Calculations on Mg3TeS2 (space group Cmc21) with r2SCAN meta-GGA yield a formation energy of -1.44 eV/atom.
Calculations on Hf₄C₃N (space group P4/mmm, no. 123) with DFT (PBEsol) (remark: without LO-TO splitting) yield a highest zone-center phonon of 617 cm-1.
With PET-OMat-S (machine-learned potential), we obtain for Li2ZnSiS2Te2 (space group C2) a lowest optical phonon at the zone centre (negative if imaginary) of 63.81 cm⁻¹.
Calculations on AgInSiSe₄ (space group I-4, no. 82) with DFT-LDA yield a theoretical band gap of 1.07 eV.
Calculations on AlN (space group Fm-3m) (-1.2% biaxial strain in the (001) plane) with WC yield a theoretical band gap of 4.42 eV. Experiment gives unstrained AlN (phase not stated) a band gap of 6.2 eV (extrapolated to 0 K, Varshni fit).
Calculations on SO₂ (space group Aea2, no. 41) (at 2 GPa) with rVV10 yield a theoretical smallest direct gap of 2.955 eV.
With r2SCAN meta-GGA, we obtain for CsAuF₆ (space group R-3m, no. 166) (remark: doubtful: two programs disagree under PBEsol) a lattice constant a of 8.031 Å.
With DFT-LDA, we obtain for AsPS₃ (space group Pc, no. 7) (remark: doubtful: it relaxed to a cell whose proportions differ from the given one's by over 8%) a formation energy of -0.24 eV/atom.
With DFT (PBEsol), we obtain for rock-salt SrO (space group Fm-3m) (-1.6% uniaxial strain along [111]) a static dielectric constant of 18.7. Experimentally, unstrained SrO (Fm-3m) has a static permittivity of 13.3 (273 K, dielectric measurement at 2 MHz).
With r2SCAN meta-GGA, we obtain for alpha-V₂O₅ (space group Pmmn, no. 59) (+1.5% biaxial strain in the (100) plane) an energy relative to the unstrained cell of 1.920 meV/atom and a mean in-plane stress, positive in tension of 1.535 GPa.
With HSE06 hybrid DFT, we obtain for CrW₂ (space group C2/m, no. 12) (remark: without LO-TO splitting) a highest zone-center phonon of 312 cm-1.
With WC, we obtain for MnHfBr6 (space group R-3) (remark: doubtful: it includes the strain energy of another functional's geometry) a formation energy of -1.35 eV/atom.
Calculations on double perovskite Ba2ScTaO6 (space group Fm-3m) with PET-OMAD-S (machine-learned potential) yield a longitudinal speed of sound in a polycrystal of 6.239 km/s, a transverse speed of sound in a polycrystal of 3.627 km/s and an elastic Debye temperature of 499.6 K.
With DFT (PBEsol), we obtain for Hf₃TaO (space group Pm-3m, no. 221) (+1.5% uniaxial strain along [110]) a lowest optical phonon at the zone centre (negative if imaginary) of 112.5 cm⁻¹.
Calculations on Mg₂TiRh₄In (space group P4/mmm, no. 123) with rVV10 yield a formation energy of -0.65 eV/atom.
With PET-OMat-S (machine-learned potential), we obtain for MgAl₂O₄ spinel (-4.5% uniaxial strain along [111]) a volume of 9.5 Å³/atom. Experiment gives unstrained MgAl2O4 (Fd-3m) a volume of 9.87 Å³/atom (diffraction).